rhombohedral AlP (space group R-3m, #166) by PBE -> volume 15.3 Å³/atom
PtNi3Ge4 (space group Pm), +2.25% biaxial strain in the (100) plane by MACE-MPA-0 (machine-learned potential) -> volume 14.9 Å³/atom
L12 PtFe3 (space group Pm-3m, #221) by r²SCAN -> volume 13.1 Å³/atom [measured: volume = 14.49 Å³/atom (diffraction)]
rocksalt CsI by LDA -> volume 52.5 Å³/atom [measured: CsI (Pm-3m): volume = 47.62 Å³/atom (diffraction)]
beta-LiPb (space group Pm-3m) by PBE -> volume 22.6 Å³/atom [measured: volume = 21.84 Å³/atom (diffraction)]
orthorhombic AgLiO (space group Pmmm, #47), under 2.5 GPa by PET-MAD-S 1.6 (machine-learned potential) -> volume 11.6 Å³/atom
Ge2Si3 (space group R3m) by Tersoff (force field) -> volume 21.0 Å³/atom
rhombohedral Ba6In5N (space group R-3c, #167) by PBE -> volume 36.8 Å³/atom [measured: volume = 35.98 Å³/atom (293 K, diffraction)]
monoclinic PdPtSe2 (space group C2/m, #12) by PBE+D3(BJ) -> volume 19.1 Å³/atom
Ti8C5 (space group R-3m) by SevenNet-0 (machine-learned potential) -> volume 12.5 Å³/atom
orthorhombic ZrVSi2 (space group Immm, #71) by vdW-DF-cx -> volume 15.6 Å³/atom
NaCl-type PaC by SevenNet-l3i5 (machine-learned potential) -> volume 16.5 Å³/atom
monoclinic Ru2CuAl6 (space group C2/m, #12) by optB88-vdW -> volume 14.3 Å³/atom
hcp Cd by PET-OMAD-S (machine-learned potential) -> volume 21.0 Å³/atom [measured: volume = 21.59 Å³/atom (diffraction)]
rhombohedral TlBiSeTe (space group R3m, #160), ε_biax = -3% in the (0001) plane by PET-MAD-S 1.6 (machine-learned potential) -> volume 32.2 Å³/atom
Li2HOCl (space group Pnma) by MACE-MPA-0 (machine-learned potential) -> volume 15.2 Å³/atom